r²SCAN+U gives AcGaO3 (R-3c) a D_calc of 9.30 g cm⁻³ and a decomposition energy (negative if stable) of -46 meV per atom.
r²SCANh gives triclinic AsCa₁₆La₇O₄₈Sb₈ (P1) a D_calc of 5.14 g cm⁻³ and a decomposition energy (negative if stable) of 76 meV per atom.
HSE06 gives monoclinic Cl₂HfSe₂ (C2/m) a calculated band-gap energy of 1.59 eV.
r2SCAN gives orthorhombic vanadium(V) oxide (Pnma) a formation energy of -2.43 eV per atom. Measurements on V2O5 (Pmmn) find a formation enthalpy of -373 kcal/mol (298 K).
r2SCAN gives L21 Co₂FeSi a formation energy of -0.42 eV per atom. When it is measured, the formation enthalpy is -0.398 eV/atom (powder, 298 K, high-temperature direct synthesis calorimetry).
HSE06 predicts that hexagonal O₁₁SrTa₄ (P6₃22) has a calculated lowest direct bandgap of 5.21 eV and a calculated fundamental gap including spin–orbit effects of 4.88 eV.
r²SCAN+rVV10 gives a (010) slab of orthorhombic yttrium metaborate (Pbcn) a surface formation energy of 0.88 J/m².
G0W0 with the Bethe-Salpeter equation (from r²SCAN) gives tetragonal silicon diselenide (I4̄2d) a lowest G₀W₀-BSE excitation energy at Q = 0 of 3.96 eV and a calculated excitonic binding energy entering the optical bandgap of 0.17 eV.
HSE06 predicts that trigonal ordered ZrSe₀.₂₅S₁.₇₅ (P3m1) has a calculated lowest direct bandgap of 1.82 eV and a calculated fundamental gap including spin–orbit effects of 1.66 eV.
revTPSS predicts that tetragonal C₈KTa₈ (I4/mmm) has a mean atomic volume of 12.5 Å^3/atom.
r²SCANh gives Mn11GaGe11O33(BO3) (P1) a calculated band-gap energy of 2.18 eV.
r2SCAN predicts that Ti2Ta3Nb2S2 (I4/mmm) has a magnetic moment per atom of 0.00 Bohr magnetons per atom.